HSE06+D3 run on tetragonal Rb2GeBr5Cl (space group I4mm, No. 107) finished: computed band gap = 1.80 eV
DFT-HSE06 run on tetragonal copper gallium iodide CuGaI4 (space group I-4, No. 82) finished: computed band gap = 2.85 eV
DFT-HSE06 run on tetragonal rubidium scandium tantalum oxide RbScTa2O7 (space group I-4m2, No. 119) finished: computed band gap = 3.59 eV
DFT-r2SCAN run on ScVC2 (space group P-6m2) finished: computed band gap = 0.00 eV
DFT-PBE run on NiRh2O4 (space group Fd-3m) finished: computed band gap = 0.00 eV
DFT-r2SCAN run on SrAcInO4 (space group C2/m) finished: computed band gap = 3.15 eV
DFT-PBE run on hexagonal boron nitride (BN) (space group P63/mmc, No. 194) finished: computed band gap = 4.35 eV [measured: BN (hexagonal, P63/mmc): band gap = 6.4 eV (approximate)]
DFT-HSE06 run on monoclinic rubidium silver gold bromide Rb2AgAuBr6 (space group C2/m, No. 12) finished: computed band gap = 0.00 eV
DFT-HSE06 run on elpasolite Cs2NaLaF6 (space group Fm-3m) finished: computed band gap = 8.77 eV
DFT-r2SCAN run on LuCoNi2B2 (space group Cmmm) finished: computed band gap = 0.00 eV
HSEsol run on trigonal strontium magnesium zinc nitride SrMgZnN2 (space group P3m1, No. 156) finished: computed band gap = 2.22 eV
r2SCAN+U run on orthorhombic strontium magnesium manganese oxide SrMgMn2O6 (space group Pmn21, No. 31) finished: computed band gap = 1.21 eV
DFT-HSE06 run on tetragonal strontium calcium hafnium oxide SrCaHf2O6 (space group I-42m, No. 121) finished: computed band gap = 5.84 eV
DFT-r2SCAN run on Lu2Co3Al (space group R-3m) finished: computed band gap = 0.00 eV
DFT-HSE06 run on tetragonal strontium lanthanum fluoride SrLaF4 (space group P4/mmm, No. 123) finished: computed band gap = 0.00 eV
DFT-HSE06 run on rhombohedral potassium lanthanum sulfide (KLaS2) (space group R-3m, No. 166) finished: computed band gap = 3.49 eV [measured: KLaS2 (R-3m): optical gap = 3.82 eV (at room temperature, from the photoluminescence excitation spectrum, on a lightly Eu-doped single crystal)]